Computed values

According to HSE06, CaMnO₃ in P6₃22, hexagonal has a calculated Eg of 4.1 eV. In experiments on CaMnO3 (Pnma), the band gap is 1.55 eV (onset of optical conductivity). According to HSE06, Cs₂Cu₂ZrTe₄ in C222, orthorhombic has a calculated Eg of 1.9 eV. According to HSE06, Mo3Se3I in R-3 has a calculated Eg of 0.0 eV. According to HSE06, Sr₁₁(CN₂)₂N₆ in P4₂/mnm, tetragonal has a calculated Eg of 1.4 eV. According to HSE06, (H₃O)₂HfF₆ in P-3m1, trigonal has a calculated Eg of 9.4 eV. According to r2SCAN+rVV10, C₁₆H₁₈CuN₄O₁₂ in P-1, triclinic has a calculated Eg of 1.3 eV. According to r²SCAN, UPt in Cmcm, orthorhombic has a calculated Eg of 0.0 eV. Experimentally, UPt (phase not stated) has a band gap of 0 eV (a metal, no gap). According to HSE06, La4YSc3Se8 in R-3m has a calculated Eg of 0.0 eV. At the GW (G0W0 from r2SCAN) level, Ag₂SO₃ in P2₁/c, monoclinic shows a calculated Eg of 3.9 eV. Measurements on Ag2SO3 (P21/c) find an optical gap of 3.31 eV (powder, UV-vis diffuse reflectance). At the HSE06 level, K₂UGeS₄ in P2/m, monoclinic shows a calculated Eg of 2.4 eV. According to HSE06, C18H28N2O9 in C2 has a calculated Eg of 5.4 eV. According to HSE06, Na₂SiH₆ in Fm-3m, cubic has a calculated Eg of 2.5 eV.